DFT results

## Ba2TiS4 (Pnma)
r²SCAN+rVV10 results
elastic constant (C44): 7.0 GPa
elastic constant (C55): 19.3 GPa
elastic constant (C66): 21.9 GPa

## Rb2BaOs2O7 (I4/mmm)
r2SCAN results
nearest neighbours (Os–O): 1.86 Å
nearest neighbours (Ba–O): 2.79 Å
nearest neighbours (Rb–O): 2.81 Å

## Cs3K2IrO6 (C2/m, #12)
HSE06 results
calculated band gap: 0.97 eV

## MgRh3In2 (Cmmm, #65)
r2SCAN results
nearest neighbours (Mg–Rh): 2.71 Å
nearest neighbours (Rh–In): 2.74 Å

## Sc5InGa2 (I4/mcm, #140)
r2SCAN results
quadrupole coupling size (Ga): 18.6 MHz
highest NQR line (Ga): 9.66 MHz

## ZnGa4Sn (P6/mmm, #191)
r2SCAN results
volume: 19.7 Å³ per atom

## MnN2Br2 (C2/m)
r²SCAN+rVV10 results
energy of formation: -0.74 eV per atom

## TeO2 (Fdd2, #43)
r2SCAN results
bulk modulus: 38 GPa
experimental value: TeO2 (P43212): bulk modulus = 45.3 GPa (single crystal, 303 K, resonant ultrasound spectroscopy)